Computed values

[BEEF-vdW] RhCo (No. 123): formation energy = 0.1 eV per atom
[DFT-HSE06] Pb4SnSe4Te (Cm): theoretical band gap = 0.6 eV [experiment: Pb4SnSe4Te (alloy, Fm-3m): band gap = 0.14 eV (300 K, handbook value)]
[DFT-HSE06] Ti3Pd5 (P4/mmm), Ta substituting for Ti (next to 9 Pd and 5 Ti), 1 in 12: density of states within about 0.4 eV of the Fermi level = 0.466 states/eV per atom
[DFT-HSE06] Hf5VAg4 (No. 65) (remark: doubtful: the cell and its end members may not have kept one structure): energy of mixing from V3Ag2 and Hf3Ag2 in the I4/mmm structure = -71.23 meV/atom
[BEEF-vdW] ZrTiMo2C4 (C2/m), (010) surface, 7.7 Å film: work function = 4.0 eV
[r2SCAN+rVV10] HfZrGa2 (No. 5): density of states within about 0.4 eV of the Fermi level = 0.522 states/eV per atom
[vdW-DF3-opt2] famatinite Cu3SbS4 (No. 121): density of states within about 0.4 eV of the Fermi level = 0.294 states/eV per atom
[DFT-r2SCAN] SrRhGeSi2 (No. 107), Cu dopant on a Si site (Cu_Si), 1-in-10 replacement: lattice constant c = 10.31 Å, mean distance from the doped site to its 4 nearest neighbours = 2.587 Å, change in volume per atom = -0.194 %
[DFT-PBEsol] TiV2Se6, neutral Se vacancy (Vac_Se) (next to 2 Ti and 1 V) in a sheet, 27-atom cell, chemical potentials of the pure elements: formation energy = 2.1 eV
[MACE-MPA-0 (machine-learned potential)] HfMoN(101) (No. 129), 8.8 Å thick layer: surface energy = 2.6 J/m²
[DFT-HSE06] Au3In4 (No. 220) (remark: doubtful): density of states within about 0.4 eV of the Fermi level = 0.246 states/eV per atom
[r2SCAN+SOC] Pb2CdSnTe4 (P4mm), neutral Cd vacancy, 32-atom cell, from the pure elements (remark: doubtful: it includes the strain energy of another functional's geometry): formation energy = 1.2 eV
[DFT-HSE06] MgCd2S3, thin (10-10)-oriented layer, thickness ≈ 10 Å, indexed as {211} in the underlying cubic cell: electron affinity = 4.2 eV
[DFT-r2SCAN] Sc2MnS4 (No. 227), neutral S vacancy (V_S), 28 atoms per supercell (remark: not the ground state; doubtful: the moment doesn't fit the electron count, so bands are partly filled on this k-mesh): theoretical widest gap near the Fermi level = 1.175 eV, theoretical gap between filled and empty levels = 0.000 eV
[DFT-PBEsol] CdZn3S3Se (No. 8), neutral O interstitial defect (O_i), 32 atoms per supercell: theoretical widest gap near the Fermi level = 1.516 eV, theoretical gap between filled and empty levels = 1.516 eV
[DFT-r2SCAN] VCo8 (No. 139), neutral Co vacancy (Vac_Co) (next to 11 Co and 1 V), 27 atoms per supercell (remark: doubtful): mean outward shift of the defect site's first shell of neighbours = -0.009 Å, largest shift of a host atom = 0.086 Å